Rb<sub>2</sub>P<sub>2</sub>S<sub>6</sub> (space group Immm, #71)
functional: r2SCAN
computed bandgap energy: 2.08 eV

SiI<sub>2</sub>Br(011) slab (space group C2/m, #12)
functional: r2SCAN+rVV10
surface formation energy: 0.11 J/m2

stannite-type Cu<sub>2</sub>ZnSiTe<sub>4</sub>
functional: HSE06, with r2SCAN's spin-orbit correction
computed bandgap of the PV cell absorber: 0.86 eV
measured: band gap = 1.47 eV (stannite, 300 K, direct)

Sr2BN2Cl (space group Pnma)
functional: r2SCAN
atomic volume: 19.9 Å³/atom
measured: volume = 19.73 Å³/atom (diffraction)

Ti<sub>2</sub>MoC<sub>2</sub>(101) slab (space group C2/m, #12)
functional: r2SCAN
electron work function: 4.22 eV

TiGa<sub>2</sub> (space group I4<sub>1</sub>/amd, #141)
functional: r2SCAN
formation enthalpy: -0.48 eV/atom

SnTe<sub>2</sub> (space group P-3m1, #164)
functional: rev-vdW-DF2
formation enthalpy: -0.13 eV/atom

MnCo (space group P4/mmm, #123)
functional: r2SCAN
atomic volume: 11.8 Å³/atom

CdSbAs (space group C2), (130) surface
functional: r2SCAN+rVV10
surface formation energy: 0.57 J/m2

Co<sub>2</sub>Al<sub>5</sub> (space group P6<sub>3</sub>/mmc, #194)
functional: r2SCAN
density ρ: 4.45 g cm⁻³
formation energy with respect to competing phases: -17 meV/atom
E<sub>coh</sub>: 4.32 eV/atom
DOS(E<sub>F</sub>): 0.12 per eV per atom
measured: density = 4.329 g/cm³ (X-ray)

SrPd<sub>2</sub>Bi<sub>2</sub> (space group P2<sub>1</sub>/m, #11)
functional: r2SCAN
magnetic moment per atom: 0.00 μB/atom

CuMoO<sub>4</sub>-III
functional: r2SCAN+U
compression modulus: 110 GPa
measured: bulk modulus = 68 GPa (γ, third-order Birch-Murnaghan fit, B' = 3.1, high-pressure powder XRD)